Computed values

TeSe3O8 (C2, No. 5)
functional: GGA-PBEsol
lattice constant a: 6.983 Å
lattice parameter b: 6.822 Å
lattice constant c: 7.050 Å
theoretical density: 4.873 g/cm³
⟨dNN⟩: 1.754 Å
cell angle beta (conventional cell): 91.86 degrees

Ir2RhTe8 (P-1, No. 2)
functional: PET-OMAD-S (machine-learned potential)
K0: 76 GPa

ordered Cd0.5Zn0.5Se (P3m1, No. 156), biaxial ε∥ = -3.6%, (0001) plane
functional: r²SCAN
remark: without LO-TO splitting
highest phonon wavenumber at q = 0 (without LO–TO splitting): 218 cm^-1

Bi2Sb2O3 (R-3m)
functional: rev-vdW-DF2
volume: 21 Å³ per atom

Ba2IrO4 (I4/mmm), -0.8% biaxial strain in the (100) plane
functional: HSE
calculated energy band gap: 0.0 eV
measured: Ba2IrO4 (I4/mmm): band gap = 0.11 eV (film, 295 K, optical absorption edge)

Sc2InAlN4 (P4mm)
functional: HSE
formation energy: -1.2 eV per atom

Mg2GdCu (I4/mmm, No. 139), same cell size and shape as Mg2GdAg
functional: LDA (VWN)
density of states N(E) averaged over approximately EF ± 0.4 eV: 1.320 states/eV per atom
max. atomic spin moment ms: 7.058 μ_B

TiRuPt2Si5 (P3m1, No. 156)
functional: GGA-PBEsol
volume: 16 Å³ per atom

Ba2TiSnO6 (P4/mmm, No. 123)
functional: HSE
calculated energy band gap: 3.2 eV

SrSbS4 (P-1, No. 2)
functional: GW (G0W0@r2SCAN)
calculated Eg (direct): 1.901 eV

PbSnTe2 (P-1, No. 2), chemically ordered, P-1
functional: HSE
remark: doubtful: it includes the strain energy of another functional's geometry
relative energy vs. Amm2 ordering: 1.274 meV per atom

CaPt2GaPb (P4/nmm), -2.4% biaxial strain in the (001) plane
functional: PET-MAD-S 1.6 (machine-learned potential)
energy difference ΔE with respect to the unstrained lattice: 4.190 meV per atom
average in-plane stress (tensile positive): -1.519 GPa

Ba2Y2O5 (C2/m, No. 12), same cell size and shape as Ba2Sc2O5
functional: HSE
calculated energy band gap: 5.0 eV

ScBr2I (C2/m), +2.4% biaxial strain in the (001) plane, other dimensions held
functional: HSE06+D3
calculated energy band gap: 3.7 eV

Nb2NiSb (P2_1/m, No. 11)
functional: GGA-PBEsol
K0: 176 GPa

WFeNi6 (P4/mmm), at 10 GPa
functional: GGA-PBEsol
lattice constant a: 3.507 Å
lattice constant c: 6.960 Å
theoretical density: 11.48 g/cm³
⟨dNN⟩: 2.457 Å
shortest Ni nearest-neighbour distance: 2.449 Å
maximum first-shell bond length around nickel: 2.492 Å